Calculated properties

| Formula | Space group | Case | Theory | Remark | Result | observed |
|---|---|---|---|---|---|---|
| Rb3Nb2AsSe11 | Cc | - | vdW-DF2 | - | cell parameter a 15.791 Å; b-axis length 13.773 Å; unit-cell edge length c 10.412 Å; β 100.16 degrees | - |
| monoclinic Li2CO3 | - | - | GGA-PBE | of the electrons alone, at long wavelengths | real part of the refractive index 1.54; birefringence Δn 0.159 | refractive index 1.43 (monoclinic, at 589 nm, lower of two listed values) |
| monoclinic MnCuO2 | - | - | GGA-PBEsol | - | cell parameter a 5.515 Å; b-axis length 2.840 Å; unit-cell edge length c 5.859 Å; β 103.76 degrees | a = 5.592, b = 2.883, c = 5.892 Å (on the paper's own axes) |
| Heusler SnMnCo2 | - | - | revPBE+D3 | - | mean atomic volume 12.9 Å3/atom | volume 13.57 Å³/atom (diffraction) |
| FeKO2 | Pbca | - | B3LYP | in its own antiferromagnetic order | magnetic moment per atom 0.00 μ_B/atom | - |
| MgFe2O4 | Imma | - | HSE06+D3 | D3 may have made this false | G_iso 86.6 GPa; polycrystalline elastic modulus E 226 GPa; isotropic transverse contraction ratio 0.306 | MgFe2O4 (alloy, Fd-3m): shear modulus 80.1 GPa (ultrasonics at 300 MPa) |
| NiO | Fm-3m | - | rVV10 | - | E_form -0.83 eV/atom | formation enthalpy -240 kJ/mol (rock salt) |
| Ta4CaO11 | P6322 | - | revPBE+D3 | - | electronic dielectric constant 5.12 | - |
| A15 Cr3Si | - | - | BEEF-vdW | - | cell parameter a 4.516 Å | a = 4.56 Å |
| InLi | Fd-3m | - | vdW-DF-cx | - | bulk modulus B 37 GPa | bulk modulus 39 GPa (NaTl type) |
| SiP2O7 | Pa-3 | - | revPBE+D3 | without LO-TO splitting | ω_max(Γ) 1317 cm^-1 | highest zone-centre phonon 1234 cm⁻¹ (cubic, polycrystal, Ag mode, Raman spectroscopy) |
| AlB2-type VB2 | - | - | revPBE+D3 | - | E_form -0.85 eV/atom | formation enthalpy -212.1 kJ/mol (298 K, solute-solvent drop calorimetry) |
| Ni13Nd3B2 | P6/mmm | - | vdW-DF3-opt2 | - | E_form -0.40 eV/atom | - |
| chalcopyrite ZnGeP2 | - | on the r2SCAN+rVV10 structure | r²SCAN | of the electrons alone, at long wavelengths | real part of the refractive index 3.24; birefringence Δn 0.0381 | refractive index 3.14 (at 2300 nm), size of the birefringence 0.04 (chalcopyrite, approximate) |
| SeO2 | P42/mbc | - | r2SCAN0 | - | mean atomic volume 14.8 Å3/atom | volume 14.75 Å³/atom (286 K, diffraction) |
| antifluorite Na2Se | Fm-3m | - | revTPSS | - | E_form -1.13 eV/atom | formation enthalpy -341.4 kJ/mol, or -1.179 eV/atom (298 K) |
| W2BiSmO9 | Pnma | - | PBE0 | - | mean atomic volume 14.2 Å3/atom | volume 14.09 Å³/atom (293 K, diffraction) |
| WNa3O4Cl | P4/nmm | - | rev-vdW-DF2 | - | mean atomic volume 16.7 Å3/atom | volume 16.83 Å³/atom (293 K, diffraction) |
| strontianite (SrCO3) | Pnma | - | revPBE+D3 | - | E_form -2.29 eV/atom | formation enthalpy -291.9 kcal/mol (strontianite, 298 K) |
| tetragonal BiOCl | - | - | HSEsol | - | cell parameter a 3.848 Å; unit-cell edge length c 7.435 Å | a = 3.883, c = 7.347 Å (tetragonal) |
| Pb2O3 | P21/c | - | PBE0 | - | theoretical smallest direct gap 2.97 eV | - |
| AlSmO3 | Pnma | - | GGA-PBE | - | mean atomic volume 10.8 Å3/atom | volume 10.46 Å³/atom (diffraction) |
| orthorhombic GaNdO3 | - | - | optB86b-vdW | - | mean atomic volume 11.7 Å3/atom | volume 11.44 Å³/atom (diffraction) |
| orthorhombic VCuLiO4 | - | - | PBE+D3 | - | cell parameter a 5.656 Å; b-axis length 5.749 Å; unit-cell edge length c 8.792 Å | a = 5.652, b = 5.81, c = 8.75 Å (diffraction, on the paper's own axes) |